Task: estimate the r2SCAN result for BaYb2O4 in Pnma.
Answer: bulk modulus K 130 GPa

Task: estimate the r2SCAN result for In11Sb3O24 in P1.
Answer: bulk modulus K 174 GPa

Task: estimate the r²SCAN+rVV10 result for PtGeF6 in C2/m.
Answer: bulk modulus K 41 GPa

Q: What does r²SCAN+U give for cubic perovskite FeSrO3?
A: The bulk modulus K is 165 GPa.
In the lab, it shows a bulk modulus of 146 GPa.

Task: estimate the r2SCAN result for Co3CuS8 in R-3.
Answer: bulk modulus K 109 GPa

Task: estimate the r²SCAN+rVV10 result for Au3CsSe2 in P-3m1.
Answer: bulk modulus K 19 GPa

Task: estimate the r²SCAN+U result for Sr5Ca3Mn5Ti3O24 in P1.
Answer: bulk modulus K 186 GPa

Task: estimate the r2SCAN result for B2 ScRu in Pm-3m.
Answer: bulk modulus K 152 GPa

Task: estimate the r2SCAN result for Sn2Ni2ZrSc in R3m.
Answer: bulk modulus K 116 GPa

Q: What does r2SCAN give for Ag4TeS4 in I4/m?
A: The bulk modulus K is 54 GPa.

Q: What does r2SCAN give for Pd2SrSi2 in P4/nmm?
A: The bulk modulus K is 100 GPa.

Q: What does r²SCAN+rVV10 give for ScCu2Bi2O4S2 in I4/mmm?
A: The bulk modulus K is 87 GPa.